Simulation summary

Within r²SCAN, CuSbSn (space group P3m1) is found to have an electronic density of states near the Fermi level (within about 0.2 eV) of 0.371 states/eV per atom and a mean Fermi speed of 9.869 10⁵ m/s.
Within HSE, Ag₈B₃C (space group Pm3̄m) (remark: doubtful: it includes the strain energy of another functional's geometry) is found to have a formation energy referenced to the Fm3̄m phases of Ag₂B and Ag₂C of -5.830 meV atom⁻¹.
Within HISS, TiW₃ (space group Fm3̄m) (at the lattice parameters of W₃Mo) (remark: doubtful) is found to have an electronic density of states near the Fermi level (within about 0.2 eV) of 0.659 states/eV per atom.
BeS₃Te₂Zn₄ (space group R3m) ((101̄0)-plane biaxial strain: +2%) was studied in r²SCAN+D3(BJ)-ATM, where its strain energy per atom equals 6.518 meV atom⁻¹ and its average in-plane stress (tensile positive) equals 2.363 GPa.
antifluorite lithia ((110)-plane biaxial strain: +2.4%) was studied in r²SCAN (remark: without LO-TO splitting), where its highest Γ-point phonon frequency equals 536 cm-1. As measured, unstrained Li2O (antifluorite, Fm-3m) has a highest zone-centre phonon of 520 cm⁻¹ (powder, Raman spectroscopy).
MoS₆SnW (space group Cm) (uniaxial strain ∥ [010]: +1%) was studied in rVV10, where its volume per atom equals 20.6 Å3/atom.
BeTe (space group P42/mnm) was studied in HSE, where its calculated energy gap equals 2.68 eV. Experimentally, BeTe (zinc blende, F-43m) has a band gap of 2.8 eV (300 K, indirect, optical reflection).
NbTiSi (space group P-62m) was studied in rev-vdW-DF2, where its electronic density of states near the Fermi level (within about 0.2 eV) equals 0.867 states/eV per atom.
N₄TiVZr₂ (space group P3m1) (at the lattice parameters of Zr₂TiNbN₄) was studied in r²SCAN+SOC, where its electronic density of states near the Fermi level (within about 0.2 eV) equals 0.547 states/eV per atom.
Within LDA, Sc4As3S (space group Cmmm) is found to have an electronic density of states near the Fermi level (within about 0.2 eV) of 0.250 states/eV per atom.
HSeTeY (space group Pm) was studied in r²SCAN+D3(BJ), where its volume per atom equals 27.0 Å3/atom.
InGaAl2Sb4 (space group P-4m2) (at 1 GPa) was studied in HSE, where its calculated smallest valence-to-conduction band gap at the same k-point equals 1.291 eV.
In2Al2SbAs3 (space group P-4m2) was studied in PBEsol+D3(BJ)-ATM, where its lowest Γ-point phonon frequency excluding acoustic modes (imaginary reported as negative) equals 31.27 cm-1.
CdMgSTe (space group Pmm2) (-2.25% biaxial strain in the (100) plane) was studied in LDA, where its strain energy per atom equals 6.734 meV atom⁻¹ and its average in-plane stress (tensile positive) equals -1.682 GPa.
MgPSbSi (space group Cc) was studied in GGA-PBEsol, where its Debye temperature derived from elastic moduli equals 300.7 K.
CaLaSe2 (space group P4/mmm) was studied in GGA-PBEsol, where its calculated energy gap equals 0.00 eV.
Within vdW-DF3-opt1, hcp aluminum (uniaxial strain ∥ [0001]: -1.6%) is found to have a volume per atom of 16.4 Å3/atom. Experiment gives unstrained Al (Fm-3m) a volume of 16.41 Å³/atom (diffraction).
CaCdF₄ (space group I4₁/amd) was studied in WC, where its formation energy equals -3.34 eV atom⁻¹.
Ag₃AuS₂ (space group R32) was studied in LDA, where its effective mass of electrons equals 0.47 mₑ.
Within mBEEF, AlLa₇ (space group Fm3̄m) is found to have an electronic density of states near the Fermi level (within about 0.2 eV) of 1.247 states/eV per atom.
Br₂HK (space group R3̄m) (uniaxial strain ∥ [11̄00]: -2.4%) was studied in PET-OMat-S (machine-learned potential), where its volume per atom equals 37.8 Å3/atom.
Within GGA-PBEsol, CrLuOY₂ (space group P4/mmm) (at 15 GPa) is found to have a volume per atom of 17.5 Å3/atom.
In2Ge2ScGaTe6 (space group C2) was studied in LDA, where its volume per atom equals 27.0 Å3/atom.
Within SevenNet-l3i5 (machine-learned potential), BiCsF₄ (space group P4/mmm) (remark: without LO-TO splitting) is found to have a highest Γ-point phonon frequency of 366 cm-1.